First-principles data

EAM (force field) gives intermetallic Ta₃Co₈Al (space group C2/m) a volume of 12.6 Å³ per atom.

PBE gives ordered Ga₀.₅Al₀.₅ (space group R3̄m) (-1.5% biaxial strain parallel to (101̄0)) (remark: doubtful) a lattice constant c of 13.60 Å.

LAK predicts that In₅NAs₄ (space group Cm) (remark: doubtful: it includes the strain energy of another functional's geometry) has a formation energy of -0.31 eV per atom.

PBE+D3(BJ) gives tungsten rhenium sulfide (WReS₄) (space group P2₁/m) (pressurized to 6 GPa) a lattice constant a of 5.605 Å, a lattice constant b of 3.121 Å, a lattice constant c of 11.22 Å, a density of 8.508 g/cm³ and a mean distance to the nearest neighbour of 2.375 Å.

PBEsol predicts that Hf5CrN6 (space group P4/mmm) has a net magnetic moment of 0.21 μB per atom.

PBE gives intermetallic AuInSn₂ (space group P3̄m1) a density of states within about 0.2 eV of the Fermi level of 0.353 states/eV per atom and a mean Fermi velocity of 9.271 10⁵ m/s.

PBE predicts that Er3NiSi3 (space group C2/m) has a formation energy of -0.83 eV per atom.

BLYP+D3 gives ordered AlIn₀.₅Ga₀.₅O₃ (space group R3) (pressurized to 6 GPa) a mean electron effective mass of 0.29 electron masses.

LAK predicts that intermetallic BeNi (space group Pm3̄m) has a calculated band gap of 0.00 eV.

PET-MAD-S 1.6 (machine-learned potential) predicts that barium lanthanum gold silicide (BaLaAuSi₃) (space group Amm2) has a bulk modulus of 68 GPa.

GW (G0W0 from PBE) predicts that Sc2AlN3 (space group I-4m2) has a calculated smallest direct gap of 3.497 eV.

PBEsol gives intermetallic RuFe₃Sn₄ (space group R3) a density of states within about 0.2 eV of the Fermi level of 0.960 states/eV per atom, a spin polarisation near the Fermi level of -68.20 % and a largest spin moment on one atom of 1.668 μB.

PBE gives Au₄N₃Br₂Cl (space group C2) (under uniaxial strain of +3% in the [100] direction, other dimensions fixed) an energy relative to the unstrained cell of 3.528 meV/atom and a uniaxial stress, positive in tension of 1.801 GPa.

r²SCAN predicts that Ba₂LaSbO₆ (space group R3̄) (-1% biaxial strain parallel to (0001)) (remark: without LO-TO splitting) has a highest zone-center phonon frequency of 734 cm⁻¹.

HSE06@PBE gives ordered MoTe₀.₇₅S₁.₂₅ (space group Cm) (-1.5% biaxial strain parallel to (100)) a calculated band gap of 0.81 eV.

GFN1-xTB (tight binding) gives indium gallium nitride (InGa₂N₃) (space group P6₃mc) a shear modulus (Hill average) of 42.13 GPa, a Young's modulus (Hill average) of 109.4 GPa, an elastic constant C11 of 147.7 GPa, an elastic constant C12 of 61.18 GPa, an elastic constant C13 of 54.22 GPa and an elastic constant C33 of 182.9 GPa.

PBE gives ZrO2 (space group Fm-3m) (on the lattice of CeO2) a lowest optical phonon at the zone centre (negative if imaginary) of -163.2 cm⁻¹, a mean electronic relative permittivity of 6.303, a long-wavelength refractive index (mean over directions) of 2.511 and a birefringence (extraordinary less ordinary index) of 0.000. Experimentally, unstrained ZrO2 (baddeleyite, P21/c) has a size of the birefringence of 0.07 (greatest minus least index). Experimentally, unstrained ZrO2 (cubic, Fm-3m) has a refractive index of 2.15 (gemstone cubic zirconia). Experimentally, unstrained ZrO2 (phase not stated) has an electronic permittivity of 4.8 (from refractive index squared).

optB88-vdW predicts that intermetallic MnIrGa₂ (space group P4/mmm) (uniaxial [100] strain of +1%) has a net magnetic moment of 0.57 μB per atom.

LDA gives hafnium disulfide (space group P2₁/c) a volume of 19.0 Å³ per atom.

PBE predicts that iridium nickel silicide (IrNiSi₄) (space group P4/mmm) has a density of states within about 0.2 eV of the Fermi level of 0.192 states/eV per atom.

LDA predicts that bismuth selenoiodide (space group Pnma) (uniaxial [010] strain of -0.8%) has a mean electron effective mass of 0.24 electron masses.

HSE06@PBE predicts that Zn2HfSnO6 (space group R3) (-1.5% uniaxial strain along [0001]) has a calculated band gap of 4.32 eV.

BLYP gives Y₂PBrCl₂ (space group Pmmm) a calculated band gap of 0.00 eV.

PBEsol predicts that wurtzite aluminum arsenide (space group P6₃mc) (+3.6% biaxial strain parallel to (101̄0)) has a volume of 24.0 Å³ per atom. Experimentally, unstrained AlAs (F-43m) has a volume of 22.67 Å³/atom (diffraction).

HSE06@PBE predicts that a sheet of GeBi2Te4 (remark: doubtful) has an ionization potential of 5.35 eV.

PBEsol+D3(BJ) predicts that KInSe2 (space group I-42d) has a hole mass (harmonic mean over directions) of 0.619 m_e.

rigid-ion Morse (force field) predicts that Ba2ZrTiO6 (space group P4/mmm) (+1.5% biaxial strain in the (001) plane, other dimensions held) has an energy relative to the unstrained cell of 7.435 meV/atom and a mean in-plane stress, positive in tension of 5.523 GPa.

LDA predicts that cadmium metasilicate (space group Cm) (remark: doubtful: it includes the strain energy of another functional's geometry) has a formation energy of -2.14 eV per atom. As measured, CdSiO3 (phase not stated) has a formation enthalpy of -1189 kJ/mol (298 K).

PBEsol predicts that a 2D sheet of TiPt₂S₂Se₄ has a hole mass (harmonic mean over directions) of 0.337 m_e.

PBEsol predicts that intermetallic CoCd (space group P6̄m2) has a density of 9.653 g/cm³, a mean distance to the nearest neighbour of 2.730 Å, a lattice constant a of 2.775 Å, a lattice constant c of 4.420 Å and a mean distance from the Cd site to its 12 nearest neighbours of 2.752 Å.

PBE gives scandium niobium carbide (ScNbC₂) (space group R3̄m) (-0.5% biaxial strain parallel to (0001)) a density of states at the Fermi level of 0.157 states/eV per atom, a mean Fermi velocity of 5.660 10⁵ m/s, an energy relative to the unstrained cell of 0.895 meV/atom and a mean in-plane stress, positive in tension of -2.493 GPa.

PW91 gives rock-salt hafnium nitride (space group Fm3̄m) a density of states within about 0.2 eV of the Fermi level of 0.315 states/eV per atom and a mean Fermi velocity of 10.58 10⁵ m/s.